Calculated properties

pyrite FeS2 (space group Pa-3), at 10 GPa | r²SCAN | minimum optical phonon frequency ω_min at the Γ point (imaginary modes negative): 233.7 cm⁻¹ | isotropic average of the lattice thermal conductivity tensor at 300 K: 64.38 W m⁻¹ K⁻¹ | average κL at 300 K (isotopically pure): 70.94 W m⁻¹ K⁻¹; vs measured: FeS2 (Pa-3) at ambient pressure: thermal conductivity = 40 W/(m K) (polycrystal, 300 K)
HP1-silicon disulfide, +2.4% axial strain in the [010] direction | r2SCAN+D3(BJ) | minimum optical phonon frequency ω_min at the Γ point (imaginary modes negative): 83.41 cm⁻¹
V2Ga (space group I4/mmm) | HSEsol | minimum optical phonon frequency ω_min at the Γ point (imaginary modes negative): 216.6 cm⁻¹
TbRu2B2 (space group I4/mmm), -1% axial strain in the [110] direction | GGA-PBEsol | minimum optical phonon frequency ω_min at the Γ point (imaginary modes negative): 101.2 cm⁻¹
Mn2Al (space group I4/mcm) | PET-OMat-S (machine-learned potential) (remark: not the ground state) | minimum optical phonon frequency ω_min at the Γ point (imaginary modes negative): 43.02 cm⁻¹
NOClF4 (space group I4cm), at 3 GPa | PET-OMAD-S+D3(BJ) (machine-learned potential) | minimum optical phonon frequency ω_min at the Γ point (imaginary modes negative): 74.46 cm⁻¹
PbGeAs2 (space group I-42d) | r²SCAN (remark: doubtful: differences from other cells or methods may come from unequal k-meshes, smearings or other settings) | minimum optical phonon frequency ω_min at the Γ point (imaginary modes negative): 38.21 cm⁻¹
Zn2SiGeSe6 (space group R3), -1.5% uniaxial strain along [0001] | rVV10 | minimum optical phonon frequency ω_min at the Γ point (imaginary modes negative): 59.94 cm⁻¹
SrMgAuAg (space group R3m) | MACE-MPA-0 (machine-learned potential) | minimum optical phonon frequency ω_min at the Γ point (imaginary modes negative): 69.38 cm⁻¹
Hf2Mo (space group Cmcm), +1% axial strain in the [010] direction | MACE-MPA-0 (machine-learned potential) | minimum optical phonon frequency ω_min at the Γ point (imaginary modes negative): 73.04 cm⁻¹
CaNi3B (space group P4mm), at the lattice parameters of CaPt3B | optPBE-vdW (remark: doubtful: a control may not isolate what it is meant to, or may not be quite as described) | minimum optical phonon frequency ω_min at the Γ point (imaginary modes negative): 99.59 cm⁻¹
Cd2Ge2P3Sb (space group C2) | PET-OMat-S+D3(BJ) (machine-learned potential) | minimum optical phonon frequency ω_min at the Γ point (imaginary modes negative): 53.29 cm⁻¹
MgHg2Zn2S5 (space group I-4m2) | PET-MAD-S 1.6 (machine-learned potential) | minimum optical phonon frequency ω_min at the Γ point (imaginary modes negative): 13.18 cm⁻¹
PbHg4Te5 (space group Imm2) | MACE-MPA-0 (machine-learned potential) | minimum optical phonon frequency ω_min at the Γ point (imaginary modes negative): 18.54 cm⁻¹
K2CdSiS4 (space group C2) | PET-OMAD-S+D3(BJ) (machine-learned potential) | minimum optical phonon frequency ω_min at the Γ point (imaginary modes negative): 44.00 cm⁻¹
In3AlAs2Sb2 (space group P3m1) | PET-OMat-S (machine-learned potential) | minimum optical phonon frequency ω_min at the Γ point (imaginary modes negative): 24.23 cm⁻¹ | isotropic average of the lattice thermal conductivity tensor at 300 K: 5.351 W m⁻¹ K⁻¹ | basal-plane (⊥ c) lattice thermal conductivity at T = 300 K: 6.092 W m⁻¹ K⁻¹ | c-axis lattice thermal conductivity at 300 K: 3.868 W m⁻¹ K⁻¹ | average κL at 300 K (isotopically pure): 5.362 W m⁻¹ K⁻¹
rocksalt calcia (space group Fm-3m), +1% (110) biaxial strain | BLYP+D3 | minimum optical phonon frequency ω_min at the Γ point (imaginary modes negative): 266.4 cm⁻¹
InGaSe2 (space group P3m1), at 1 GPa | PET-MAD-S 1.6+D3(BJ) (machine-learned potential) | minimum optical phonon frequency ω_min at the Γ point (imaginary modes negative): 22.61 cm⁻¹
Au2SnSb (space group R-3m), +0.75% (11-20) biaxial strain | PET-OMat-S (machine-learned potential) | minimum optical phonon frequency ω_min at the Γ point (imaginary modes negative): 62.70 cm⁻¹
Sr2Ir2AlSi (space group P4mm) | MACE-MPA-0 (machine-learned potential) | minimum optical phonon frequency ω_min at the Γ point (imaginary modes negative): 88.15 cm⁻¹
CuInSSe (space group I212121), -1.5% axial strain in the [001] direction | r²SCAN | minimum optical phonon frequency ω_min at the Γ point (imaginary modes negative): 61.15 cm⁻¹
Ga2AsSb (space group P3m1), uniaxial ε_[11-20] = +2.4%, ε⊥ = 0 | MACE-MPA-0 (machine-learned potential) | minimum optical phonon frequency ω_min at the Γ point (imaginary modes negative): 38.81 cm⁻¹
Li2PdH4 (space group I4/mmm) | GGA-PBEsol | minimum optical phonon frequency ω_min at the Γ point (imaginary modes negative): 227.2 cm⁻¹ | mean high-frequency relative permittivity: 5.153 | direction-averaged n(0): 2.270
LaInOSe2 (space group P4/nmm) | GGA-PBEsol | minimum optical phonon frequency ω_min at the Γ point (imaginary modes negative): -27.42 cm⁻¹
BaHfSb2 (space group R-3m), at the lattice parameters of BaHfAs2 | HSE | minimum optical phonon frequency ω_min at the Γ point (imaginary modes negative): 112.9 cm⁻¹
Hf2NS (space group P63/mmc) | GGA-PBEsol | minimum optical phonon frequency ω_min at the Γ point (imaginary modes negative): 77.45 cm⁻¹ | phonon resistivity ρph perpendicular to c at T = 300 K: 20.39 μΩ-cm | ρc (phonon-limited, 300 K): 40.65 μΩ-cm | electron-phonon coupling constant λ: 0.647 | electronic mean free path ℓ at 300 K: 4.738 nm
SnB2TiS6 (space group R-3), +0.5% (0001) biaxial strain | HSE | minimum optical phonon frequency ω_min at the Γ point (imaginary modes negative): 13.77 cm⁻¹
BaLa3Pd (space group Pm-3m) | PET-OMAD-S (machine-learned potential) | minimum optical phonon frequency ω_min at the Γ point (imaginary modes negative): -32.34 cm⁻¹
IrSF (space group P3m1), at 4 GPa | optPBE-vdW | minimum optical phonon frequency ω_min at the Γ point (imaginary modes negative): 233.8 cm⁻¹
EuAg2Zn2 (space group I4/mmm), at the lattice parameters of CaAg2Zn2 | r²SCAN | minimum optical phonon frequency ω_min at the Γ point (imaginary modes negative): 87.83 cm⁻¹
Pb4CaTe5 (space group I4/mmm) | PET-OMat-S (machine-learned potential) | minimum optical phonon frequency ω_min at the Γ point (imaginary modes negative): 18.11 cm⁻¹
antiperovskite Ca3SnO (space group Pm-3m), +0.75% (110) biaxial strain | HSE | minimum optical phonon frequency ω_min at the Γ point (imaginary modes negative): 108.8 cm⁻¹